Calculated properties

Calculations on SrYGa2 (Amm2) with WC yield a calculated E_gap of 0.0 eV.

With DFT-HSE06, we obtain for CsZnAs (P-6m2, hexagonal) (cell parameters taken from CsZnP) a calculated E_gap of 1.2 eV.

With DFT-HSE06, we obtain for MgGe2Zn2O5 (R3m) a calculated E_gap of 1.2 eV.

Calculations on Y₃AgZn₂ (P4/mmm, tetragonal) with HSEsol yield a calculated E_gap of 0.0 eV.

Calculations on Mg₄CdZnO₆ (P-3m1, trigonal) (-2.4% strain along [0001], no Poisson relaxation) with DFT-HSE06 yield a calculated E_gap of 4.1 eV.

Calculations on MgAgZn₂ (I-4m2, tetragonal) with DFT-HSE06 yield a calculated E_gap of 0.0 eV.

Calculations on Mg₄Sn₃GeP₈ (P1, triclinic) with DFT-HSE06 yield a calculated E_gap of 2.2 eV.

With DFT-PBEsol, we obtain for NaPt₂Se₃ (R-3m, rhombohedral) a calculated E_gap of 0.6 eV.

Calculations on Bi₃Sb₂Se (P-3m1, trigonal) with DFT-HSE06 yield a calculated E_gap of 0.0 eV.

Calculations on alpha-tin (Fd-3m, cubic) ((001) in-plane biaxial strain of +3%) with DFT-HSE06 (remark: doubtful) yield a calculated E_gap of 0.4 eV. When unstrained Sn (α, Fd-3m) is measured, the band gap is 0.0 eV (0 K).

With DD-RSH-CAM, we obtain for Y₂SSe₂ (R-3m, rhombohedral) (cell parameters taken from Bi₂SSe₂) a calculated E_gap of 2.9 eV.

With M06-2X, we obtain for rhombohedral alite (tricalcium silicate) (uniaxial strain ∥ [0001]: +0.5%) a calculated E_gap of 7.1 eV.

Calculations on In₆P₅Sb (C222, orthorhombic) with DFT-HSE06 yield a calculated E_gap of 0.9 eV. Experimentally, In6P5Sb (alloy, F-43m) has a band gap of 1.03 eV (film, 10 K, fit to optical absorption spectrum).

With B3LYP, we obtain for Pb₃MgSnTe₅ (R3m, rhombohedral) (remark: doubtful: this method may have relaxed the cell to another structure than the given one) a calculated E_gap of 1.7 eV.

With DFT-HSE06, we obtain for Al₃As₂Bi (P3m1, trigonal) a calculated E_gap of 0.6 eV.

With HSEsol+SOC, we obtain for NiAuIn4 (P4/mmm) a calculated E_gap of 0.0 eV.

Calculations on Nb₃Rh (Fm-3m, cubic) with TPSS yield a calculated E_gap of 0.0 eV. As measured, Nb3Rh (Pm-3n) has a band gap of 0 eV (a metal, no gap).

With DFT (LDA), we obtain for Hg₂Mg₂Se₃Te (P-4m2, tetragonal) ((100) in-plane biaxial strain of -0.8%) (remark: doubtful: the gap is so narrow that the bands may be crossed or inverted) a calculated E_gap of 0.1 eV.

Calculations on MgGaAlSeSTe₂ (P1, triclinic) with DFT (LDA) yield a calculated E_gap of 1.6 eV.

With DFT-HSE06, we obtain for D022 niobium trialuminide ((110) in-plane biaxial strain of -2.4%) a calculated E_gap of 0.0 eV. Measurements on unstrained NbAl3 (phase not stated) find a band gap of 0 eV (metallic, no gap).

With r²SCAN+D3(BJ)-ATM, we obtain for SrLiO₂ (P4/mmm, tetragonal) a calculated E_gap of 0.0 eV.

With DD-RSH-CAM, we obtain for CsIn3Br4 (Cmmm) (on the lattice of TlIn3Br4) a calculated E_gap of 2.5 eV.

Calculations on Ca₂Ag₃La (P4/mmm, tetragonal) (cell parameters taken from Ca₂Mg₃La) with HSEsol+SOC yield a calculated E_gap of 0.0 eV.

With LAK, we obtain for Cd2Ga2O5 (R3m) a calculated E_gap of 0.6 eV.